Computed values

At the GGA-PBE level, Mn19Fe4C6 [Imm2] shows a highest spin magnetic moment among all atomic sites of 2.570 μ_B. According to r²SCAN, Rb4Fe3ZnF12 [R-3m] has a highest spin magnetic moment among all atomic sites of 3.700 μ_B. At the r²SCAN level, Mn5CdO8 [F222] shows a highest spin magnetic moment among all atomic sites of 4.450 μ_B. According to HSE, Ba2RuTaO6 [Fm-3m] has a highest spin magnetic moment among all atomic sites of 0.780 μ_B. At the mBJ level, sidorenkite (Na3MnCPO7) (-1.6% uniaxial deformation along [010]) shows a highest spin magnetic moment among all atomic sites of 4.588 μ_B. At the DFT-LDA level, CaLa2FeO6 [R-3] shows a highest spin magnetic moment among all atomic sites of 1.597 μ_B. According to r²SCAN, double perovskite Ca2NiOsO6 has a highest spin magnetic moment among all atomic sites of 1.610 μ_B. According to GGA-PBE, YBiCr2O6 [R3] has a highest spin magnetic moment among all atomic sites of 2.461 μ_B and a hole eff. mass (directional harmonic avg.) of 1.476 m_0. According to GGA-PBE, CoB12C2 [R-3m] has a highest spin magnetic moment among all atomic sites of 1.660 μ_B. According to GGA-PBEsol, α-BiFeO3 (under biaxial strain of +0.75% in the (0001) plane) has a highest spin magnetic moment among all atomic sites of 3.621 μ_B, a strain energy Es of 1.143 meV per atom and a mean in-plane stress σ∥ (positive = tensile) of 2.276 GPa. Experimentally, BiFeO3 (R3c) has an ordered moment of 3.9 μB (for Fe, give or take 0.2, including the spin that spreads onto neighbouring oxygen, at 5 K, by inelastic neutron scattering, on a single crystal). According to GGA-PBE, Y2Cr3Ge5 [C2/c] has a highest spin magnetic moment among all atomic sites of 2.220 μ_B. At the r²SCAN level, K3Fe2NiF9 [P4/mmm] shows a highest spin magnetic moment among all atomic sites of 3.730 μ_B. At the r²SCAN level, olivine FePO4 [Pnma] (remark: not the ground state) shows a highest spin magnetic moment among all atomic sites of 4.188 μ_B. Experimentally, it has an ordered moment of 4.15 μB (for Fe, at 2 K, by neutron diffraction, on a powder). According to GGA-PBE, tetragonal SrRuO3 [I4/mcm] (remark: doubtful) has a highest spin magnetic moment among all atomic sites of 1.315 μ_B. Measurements on SrRuO3 (perovskite, Pnma) find an ordered moment of 1.4 μB (for Ru, neutron diffraction). According to PBE+D3(BJ), TiReS2Se2 [P-6m2] (-0.75% biaxial strain in the (0001) plane) (remark: doubtful) has a highest spin magnetic moment among all atomic sites of 0.308 μ_B. According to GGA-PBEsol, CuCrO2 [C2/m] has a highest spin magnetic moment among all atomic sites of 2.617 μ_B. Experimentally, CuCrO2 (R-3m) has an ordered moment of 2.8 μB (for Cr, give or take 0.2, the largest moment of an elliptical helix, at 5 K, by neutron diffraction, on a single crystal). At the GGA-PBE level, Mg2Cu3O5 [Imm2] shows a highest spin magnetic moment among all atomic sites of 0.660 μ_B. According to PBE+U, AgVOF4 [P21/c] has a highest spin magnetic moment among all atomic sites of 0.000 μ_B. At the PBE+U level, hübnerite (MnWO4) (ferromagnetic (100) sheets with alternating magnetization) shows a highest spin magnetic moment among all atomic sites of 4.641 μ_B and an energy relative to the FM-initialized state of -8.53 meV per Mn atom. Experiment gives MnWO4 (P2/c) an ordered moment of 4.42 μB (for Mn). According to GGA-PBEsol, 2H-BaMnO3 [P63/mmc] (-1% biaxial strain in the (10-10) plane) (remark: not the ground state) has a highest spin magnetic moment among all atomic sites of 2.671 μ_B, a strain energy Es of 2.204 meV per atom and a mean in-plane stress σ∥ (positive = tensile) of -2.384 GPa. In the lab, unstrained BaMnO3 (P63/mmc) shows an ordered moment of 1.31 μB (for Mn, 1.7 K, neutron powder diffraction). According to GGA-PBE, EuZnAlP2 [Cm] has a highest spin magnetic moment among all atomic sites of 6.543 μ_B and a configurational energy (P21/m ordering taken as zero) of -0.400 meV per atom. According to r²SCAN, CaMn4O9 [P4/n] has a highest spin magnetic moment among all atomic sites of 2.900 μ_B. At the PBE+U level, EuCu5Ni4Sn4 [I4/mcm] shows a highest spin magnetic moment among all atomic sites of 6.730 μ_B. At the vdW-DF2 level, a sheet of CoNi2Cl6 shows a highest spin magnetic moment among all atomic sites of 2.557 μ_B. At the PBE+U level, NiRh2F8 [P21/c] shows a highest spin magnetic moment among all atomic sites of 1.840 μ_B. At the BLYP level, K2SrNiN6O12 [Fm-3] shows a highest spin magnetic moment among all atomic sites of 1.371 μ_B. At the GGA-PBE level, Mn3SiC [I4/mcm] shows a highest spin magnetic moment among all atomic sites of 1.830 μ_B. According to r²SCAN, CoZn3V8O16 [P1] has a highest spin magnetic moment among all atomic sites of 2.560 μ_B. At the TPSS level, ordered MnSe0.5Te0.5 [P-6m2] shows a highest spin magnetic moment among all atomic sites of 4.095 μ_B. At the PBE+U level, GdAg3B [Pm-3m] shows a highest spin magnetic moment among all atomic sites of 7.183 μ_B. At the PBE+U level, RbMn2F5 [Imma] shows a highest spin magnetic moment among all atomic sites of 4.670 μ_B. According to GGA-PBE, ZrCoCuAs [I4_1/amd] has a highest spin magnetic moment among all atomic sites of 1.220 μ_B.